Simulation summary

Co₂Rh₃V₁₁ (space group P4̄m2) was studied in r2SCAN, where its energy of formation equals -0.27 eV/atom.
C₂Li₂MgO₆ (space group P1̄) was studied in r²SCAN+rVV10, where its energy of formation equals -2.13 eV/atom.
BCMn₃ (space group Cmcm) was studied in r2SCAN, where its energy of formation equals -0.17 eV/atom.
BaSeO3 (space group Fm-3m) was studied in HSE06, where its energy of formation equals -1.79 eV/atom. Measurements on BaSeO3 (P21/m) find a formation enthalpy of -1041 kJ/mol.
La6Ge3I5 (space group C2/m) was studied in r²SCAN+rVV10, where its energy of formation equals -1.45 eV/atom.
Within r²SCAN+rVV10, FeNiPt₂ (space group P4/mmm) is found to have an energy of formation of -0.30 eV/atom.
Mn2PN3 (space group Cc) was studied in r²SCAN+rVV10, where its energy of formation equals -0.72 eV/atom.
RaBaTi2Se6 (space group Pmc21) (no spin) was studied in HSEsol, where its energy of formation equals -1.72 eV/atom.
Within r2SCAN, Cs₄I₃O₁₂ (space group R3̄m) is found to have an energy of formation of -0.81 eV/atom.
ClFIn₂ (space group P2₁/m) was studied in r²SCAN+rVV10, where its energy of formation equals -1.39 eV/atom.
Within r²SCAN+U, MnO₃Tl (space group Pnma) is found to have an energy of formation of -1.42 eV/atom.
BaNi3Zn2Si3 (space group Cmcm) was studied in r²SCAN+rVV10, where its energy of formation equals -0.43 eV/atom.
Within r²SCAN+rVV10, BiTe₃Tl₃ (space group Cc) is found to have an energy of formation of -0.31 eV/atom.
BaIr₂Sn₂ (space group I4/mmm) (no spin) was studied in r2SCAN, where its energy of formation equals -0.47 eV/atom.
KORb (space group P4̄3m) was studied in r2SCAN, where its energy of formation equals -1.10 eV/atom.
MgRh2Be4 (space group I4/mmm) was studied in PBE, where its energy of formation equals -0.39 eV/atom.
Within PBE, La2MoO4F (space group I4/m) (no spin) is found to have an energy of formation of -3.08 eV/atom.
Li5Fe2N4 (space group C2) was studied in r2SCAN, where its energy of formation equals -0.43 eV/atom.
C₂MnO₅ (space group Fdd2) was studied in PBE, where its energy of formation equals -1.31 eV/atom.
MoNi₆Rh₂ (space group P3̄1m) was studied in PBE, where its energy of formation equals 0.02 eV/atom.
Within HSE06, Ba₂CdO₆W (space group I4/m) is found to have an energy of formation of -2.42 eV/atom.
Within r2SCAN, Ga₃Sc₅ (space group Cmcm) is found to have an energy of formation of -0.49 eV/atom. Experiment gives Ga3Sc5 (P63/mcm) a formation enthalpy of -475 kJ/mol (give or take 0.021, by high-temperature direct synthesis calorimetry).
Within r2SCAN, Ca₄Rh₅Si₃ (space group C2/m) is found to have an energy of formation of -0.71 eV/atom.
Within PBE, BH₆LiZn (space group Cc) is found to have an energy of formation of -0.13 eV/atom.